formula  space group  system  observed  theory  remark  result
monoclinic La$_5$ScO$_9$  Cm  -  -  PBEsol  -  average volume per atom 15 Å³/atom
trigonal HfMoCN  P3m1  -2% (0001) biaxial strain  -  PBE  -  N(E) within ~0.2 eV of E$_F$ 0.349 states/eV per atom; mean Fermi speed 3.654 10⁵ m/s
Sr2HfTiO6  Amm2  -3% biaxial strain in the (100) plane  -  r2SCAN  -  average volume per atom 13 Å³/atom
TaAg3  Pm-3m  -  -  PET-MAD-S 1.6 (machine-learned potential)  -  softest optical mode frequency at q = 0 (negative if unstable) 95.12 cm^-1
Mn$_3$PdN antiperovskite  -  -  -  PBEsol  not the ground state  B$_0$ 163 GPa
NbAl5  R-3c  -  -  PET-OMat-S (machine-learned potential)  without LO-TO splitting  ω$_{max}$(Γ) 361 cm^-1
ScBAs2  Amm2  -  -  r2SCAN  doubtful: it includes the strain energy of another functional's geometry  formation energy from the elements -0.3 eV/atom
Ni  Fm-3m  spins alternating (001) planes  Ni (fcc, Fm-3m): saturation moment per atom 0.6 μB  r2SCAN  -  magnetization M 0.0 Bohr magnetons per atom
trigonal ordered Cd$_{0.5}$Hg$_{0.5}$Te  P3m1  uniaxially strained by +2.4% along [1$\bar{1}$00], zero transverse strain  -  PBE  -  avg. NN distance r$_{NN}$ 2.894 Å; smallest first-neighbour distance of tellurium 2.891 Å; largest Te–ligand distance in the first coordination shell 2.911 Å
rhombohedral BiSb  R3m  +1.5% (11$\bar{2}$0) biaxial strain  -  PBEsol  -  average volume per atom 33 Å³/atom
monoclinic InScSi$_2$O$_7$  C2  -  -  PBE  -  softest optical mode frequency at q = 0 (negative if unstable) 124.7 cm^-1
BiNbO4  P-1  -  volume 13.55 Å³/atom (diffraction)  r2SCAN  -  average volume per atom 14 Å³/atom
orthorhombic CsRbVF$_6$  Cmcm  -  -  PBE+U  -  maximum atom-resolved spin moment 0.980 Bohr magnetons
tetragonal ordered Sn$_{0.5}$Si$_{0.5}$C  P$\bar{4}$m2  -  -  GW (G0W0@PBE)  -  calculated smallest valence-to-conduction band gap at the same k-point 2.604 eV
griceite (LiF)  -  P = 2.5 GPa  LiF (Fm-3m) at ambient pressure: volume 8.17 Å³/atom (diffraction)  WC  -  average volume per atom 8 Å³/atom
tetragonal SrFeCO$_2$  P4/mmm  -0.75% uniaxial strain parallel to [001]  -  RPBE  -  magnetization M 0.4 Bohr magnetons per atom
monoclinic LiScAs$_2$O$_7$  C2  +2.4% uniaxial strain parallel to [100]  -  PBEsol  -  harmonic mean of the directional hole effective masses 3.402 m_0; strain energy per atom 1.861 meV/atom; uniaxial stress σ (positive in tension) 2.165 GPa
rock-salt SiC  Fm$\bar{3}$m  -  -  PBE  -  N(E) within ~0.2 eV of E$_F$ 0.150 states/eV per atom
4H-Ge  P6$_3$/mmc  -  Ge (Fd-3m): volume 22.63 Å³/atom (diffraction)  PBEsol  -  average volume per atom 23 Å³/atom
CuS2  Pnnm  +1% uniaxial strain along [100]  unstrained CuS2 (Pa-3): band gap 0 eV (a metal, no gap)  revPBE  -  calculated electronic band gap 0.0 eV
ZrTiS4  P-4m2  -  -  PET-MAD-S 1.6 (machine-learned potential)  -  average volume per atom 20 Å³/atom
trigonal AgCuSn$_2$  P$\bar{3}$m1  -  -  SevenNet-0 (machine-learned potential)  -  C44 23.09 GPa; Poisson's ratio (Hill) 0.441
trigonal MgCd$_2$PAs  P3m1  -  -  PBEsol  -  formation energy from the elements -0.2 eV/atom
Ga4P2AsSb  I-4  -  -  PET-MAD-S 1.6+D3(BJ) (machine-learned potential)  -  softest optical mode frequency at q = 0 (negative if unstable) 79.38 cm^-1